Simulation summary

| Formula | Symmetry | System | Functional | Enthalpy of formation [eV per atom] | experimental value |
|---|---|---|---|---|---|
| Pb$_3$TlSe$_3$F | P3m1 | - | r²SCAN+rVV10 | -0.94 | - |
| BaN$_3$Cl | P2$_1$/m | - | DFT (r2SCAN) | -1.08 | - |
| Hg3SnF6 | Pnnm | no spin | DFT (r2SCAN) | -1.94 | - |
| Al$_2$LiNaTe$_4$ | I-4 | - | DFT (r2SCAN) | -0.83 | - |
| zircon-type VBiO$_4$ | - | - | DFT (r2SCAN) | -2.12 | - |
| Rb$_2$SiTe$_4$ | C2/m | - | r²SCAN+rVV10 | -0.70 | - |
| BaAcTl2 | Amm2 | - | DFT (r2SCAN) | -0.47 | - |
| LuOAt | P21/m | - | r²SCAN+D4 | -2.67 | - |
| RbBiTe2 | R-3m | - | DFT (r2SCAN) | -0.73 | - |
| LiAsO$_3$ | R3c | - | hybrid DFT (HSE06) | -1.46 | - |
| alpha-TbB$_3$O$_6$ | - | - | r²SCAN+rVV10 | -3.02 | - |
| geikielite (TiMgO$_3$) | - | - | DFT (r2SCAN) | -3.24 | formation enthalpy = -3.258 eV/atom (powder, 298 K, quoted from thermochemical tables) |
| CrHfB$_4$ | Cmmm | - | DFT (r2SCAN) | -0.69 | - |
| ZrLi$_2$N$_2$ | P-3m1 | - | DFT (r2SCAN) | -1.31 | - |
| Ba2RhO4 | I4/mmm | - | DFT (PBEsol) | -2.02 | - |
| Cu$_4$PS | P4/mmm | - | DFT (r2SCAN) | -0.13 | - |